Calculated properties

Formula & Space group & System & Method & Theoretical band-gap energy [eV] & experiment \\
\hline
tetragonal Ag$_8$In (100) surface & I4/mmm, no. 139 & 13.0-Å-thick slab & DFT-r2SCAN & 0.0 & - \\
orthorhombic ScNi$_2$Pt$_2$Au & Imm2, no. 44 & - & DFT-HSE06 & 0.0 & - \\
Y2OS2 & P21/c & (001) surface, 13.4 Å film & DFT-HSE06 & 3.6 & - \\
BaAg$_3$In & - & (100) surface slab, approx. thickness 8 Å, Zn instead of the outermost Ag & DFT-HSE06 & 0.0 & - \\
HgBiAs & - & (11-20) film, about 8 Å thick & v2-sregTM & 0.6 & - \\
Ta2WCu & - & (110) film, about 9 Å thick, with Ag for the outermost Cu & DFT-PBEsol & 0.0 & - \\
hexagonal Mg$_6$ZnGa$_2$ & P-62m, no. 189 & - & MS2 & 0.0 & - \\
FePt5 & P-62m & (10-10) surface, 8.2 Å film & HSE03 & 0.0 & - \\
B19 TiPd & Pmma, no. 51 & - & DFT-HSE06 & 0.0 & - \\
tetragonal Ag$_2$BiSbF$_8$ & I4/mmm, no. 139 & - & CAM-B3LYP & 6.5 & - \\
monoclinic Sc$_2$CoSiGe (010) surface & C2/m, no. 12 & 5.9-Å-thick slab & DFT-r2SCAN & 0.0 & - \\
triclinic In$_2$Ga$_2$B$_4$AsP$_7$ & P1, no. 1 & - & DFT-HSE06 & 1.0 & - \\
orthorhombic La$_2$RuFeSi$_4$ (010) surface & Amm2, no. 38 & 8.4-Å-thick slab & DFT-HSE06 & 0.0 & - \\
delafossite CuScO2 & R-3m & - & DFT-HSE06 & 3.6 & optical gap 3.88 eV (3-layer polytype, powder, UV-vis absorption spectra) \\
hexagonal Mg$_2$MnNi$_3$ & P6$_3$/mmc, no. 194 & - & HISS & 0.0 & - \\
tetragonal Fr$_4$HfTe$_4$ (110) surface & I-42m, no. 121 & 10.9-Å-thick slab & DFT-HSE06 & 2.6 & - \\